| compound | symmetry | case | lab value | theory | remark | result |
|---|---|---|---|---|---|---|
| S₃Se₃SiSn₂ | No. 156 | - | - | r2SCAN+D3(BJ) | - | calculated band gap 0.70 eV |
| RbIO₃ (rubidium iodate) | No. 161 | - | - | r²SCAN | - | mean high-frequency relative permittivity 3.317; direction-averaged n(0) 1.821; birefringence n_∥ − n_⊥ relative to the optic axis -0.133 |
| cadmium zinc oxide Cd₂Zn₅O₇ | No. 160 | - | - | HISS | - | calculated minimum vertical band gap 2.063 eV |
| rubidium cadmium fluoride Rb₂CdF₄ | No. 139 | - | - | HSE12 | without LO-TO splitting | ω_max(Γ) 403 cm-1 |
| lanthanum lutetium cobalt silicide La₃LuCo₄Si₄ | No. 107 | - | - | GGA-PBEsol | doubtful: it relaxed to a cell whose proportions differ from the given one's by over 8% | ΔH_f -0.73 eV per atom |
| zirconium aluminum boride Zr₄Al₅B₃ | No. 187 | - | - | r2SCAN+D3(BJ)-ATM | - | mean atomic volume 15.1 Å³/atom |
| TaVAl | Imma | - | - | GGA-PBEsol | - | density of states N(E) averaged over approximately E_F ± 0.4 eV 0.836 states/eV per atom; maximum zone-centre phonon frequency ω_max of the modelled cell 530.8 cm-1 |
| STeTi | No. 187 | under 3 GPa | - | r2SCAN+D3(BJ) | - | net spin moment 0.02 μ_B/atom |
| trirutile Bi₂MgO₆ | - | uniaxially strained by +3% along [001], zero transverse strain | Bi2MgO6 (P42/mnm): band gap 1.8 eV (approximate, n-type conducting) | HSE | - | calculated band gap 0.73 eV |
| PtCu2Al | P4/mmm | - | - | r²SCAN | without LO-TO splitting | ω_max(Γ) 280 cm-1 |
| Cd₃MgSeTe₃ | No. 156 | - | - | PBEsol+D3(BJ) | - | mean atomic volume 31.1 Å³/atom |
| SnGe | C2/m | at 8 GPa | - | r²SCAN | - | mean atomic volume 25.7 Å³/atom |
| rubidium mercury scandium fluoride RbHgScF₆ | No. 149 | +2.4% [112̄0] uniaxial strain | - | r²SCAN | - | a-axis lattice constant 5.869 Å; density 4.272 g/cm³; avg. NN distance r_NN 2.147 Å; shortest Rb–neighbor distance in the first coordination shell 2.827 Å; longest Rb bond length in the first coordination shell 2.853 Å; mean transverse normal strain -1.168 % |
| vacancy-ordered double perovskite cesium hexachlorotellurate | No. 225 | - | - | r²SCAN | - | ΔH_f -1.52 eV per atom |
| intermetallic InAlZn₂ | No. 123 | - | - | HSE | - | calculated band gap 0.00 eV |
| AlBP₂ | No. 156 | under 3 GPa | - | TM | - | mean atomic volume 15.3 Å³/atom |
| ZrPt2SSe5 | P3m1 | - | - | LDA | - | density of states N(E) averaged over approximately E_F ± 0.2 eV 0.102 states/eV per atom |
| barium beryllium nitride Ba₂BeN₂ | No. 139 | +1.5% [100] uniaxial strain | - | evGW0@r2SCAN | - | calculated minimum vertical band gap 1.756 eV |
| Na4InI5 | Immm | on the lattice of Na4AgI5 | - | HSE | - | calculated band gap 2.72 eV |
| lanthanum platinum germanide LaPtGe | No. 109 | - | - | r²SCAN | - | ρ × λ parallel to the c axis 31.09 10⁻¹⁶ Ω m² |
| BaTaRuAs2 | I-4m2 | - | - | GGA-PBEsol | - | density of states N(E) averaged over approximately E_F ± 0.2 eV 0.577 states/eV per atom; G_H 25.06 GPa; polycrystalline Young's modulus (Hill) 68.71 GPa; C11 134.7 GPa; C12 85.48 GPa; C13 65.22 GPa |
| intermetallic W₂IrRu | No. 123 | - | - | LDA | - | density of states N(E) averaged over approximately E_F ± 0.2 eV 0.749 states/eV per atom; avg. Fermi velocity v_F 5.731 10⁵ m/s |
| BaHPZn | No. 156 | - | - | HSE | - | ΔH_f -0.78 eV per atom |
| copper silicide Cu₂Si | No. 166 | - | - | HSE | - | density of states N(E) averaged over approximately E_F ± 0.2 eV 0.189 states/eV per atom; G_H 35.46 GPa; polycrystalline Young's modulus (Hill) 96.88 GPa; C11 175.8 GPa; C12 100.6 GPa; C13 78.61 GPa |
| Br₄S₄TiZr | No. 5 | - | - | PBEsol+DMFT | - | largest persistent d-electron local moment in the paramagnet 0.060 μ_B; instantaneous d-shell moment (maximum over sites) 1.409 μ_B |
| nickel platinum fluoride NiPtF₆ | No. 148 | (101̄0) biaxial strain, ε_∥ = +1.5%, ε_⊥ = 0 | - | SevenNet-0 (machine-learned potential) | - | lowest zone-centre optic mode frequency (negative when imaginary) 118.7 cm-1 |
| BrF₂IPdRb₂ | No. 6 | - | - | SevenNet-0 (machine-learned potential) | - | ΔH_f -1.61 eV per atom |
| intermetallic MnIr₃Al₂ | No. 164 | - | - | HISS | - | density of states N(E) averaged over approximately E_F ± 0.4 eV 0.169 states/eV per atom; spin polarisation in the vicinity of the Fermi level 32.97 %; highest spin moment of any atom 4.238 μ_B |
| TiPdCu | I4mm | - | - | r2SCAN+SOC | - | mean atomic volume 14.2 Å³/atom |
| magnesium zinc telluride MgZnTe₂ | No. 160 | - | - | vdW-DF3-opt1 | doubtful: it includes the strain energy of another functional's geometry | ΔH_f -0.62 eV per atom |
| GdB₆ (gadolinium hexaboride) | No. 221 | - | ordered moment 6.9 μB (for Gd, by neutron diffraction) | GGA-PBEsol | - | density of states N(E) averaged over approximately E_F ± 0.2 eV 0.322 states/eV per atom; spin polarisation in the vicinity of the Fermi level -71.38 %; highest spin moment of any atom 6.779 μ_B |
| intermetallic Ti₄TaCo₃ | No. 123 | - | - | GGA-PBEsol | - | density of states N(E) averaged over approximately E_F ± 0.2 eV 1.016 states/eV per atom; G_H 56.82 GPa; polycrystalline Young's modulus (Hill) 154.6 GPa; C11 261.7 GPa; C12 153.2 GPa; C13 151.6 GPa |